* LaBiScAlO₆ (P4/n): DFT-PBEsol mean atomic volume 11.8 Å^3/atom
* WSe₂ (tungsten(IV) selenide), free-standing 2D crystal: LAK calculated Eg^dir 1.628 eV
* Sc₂In₂GaN₅ (R3m), -0.75% isotropic strain within the (0001) plane: PET-OMat-S+D3(BJ) (machine-learned potential) strain energy Es 1.724 meV/atom, mean in-plane stress (negative in compression) -3.263 GPa
* Ba₂ZrSnO₆ (Fm3̄m), under 4 GPa: PET-OMat-S (machine-learned potential) mean atomic volume 14.5 Å^3/atom
* VN (vanadium(III) nitride) (P6₃mc): DFT-PBEsol (remark: doubtful) enthalpy of formation -0.89 eV/atom; vs observed: VN (Fm-3m): formation enthalpy -217.1 kJ/mol, or -1.125 eV/atom (combustion calorimetry)
* tetragonal BaTiO3 (P4mm), at 4 GPa: rigid-ion Morse (force field) (remark: doubtful) mean atomic volume 12.5 Å^3/atom; vs observed: BaTiO3 (P4mm) at ambient pressure: volume 12.86 Å³/atom (diffraction)
* Mn₂STe (Pm), uniaxial [100] strain of +1.5%: r²SCAN+rVV10 electron effective mass 1.57 m0
* Sr₂NBr (strontium nitride bromide) (R3̄m): DFT-PBEsol calculated Eg^dir 1.835 eV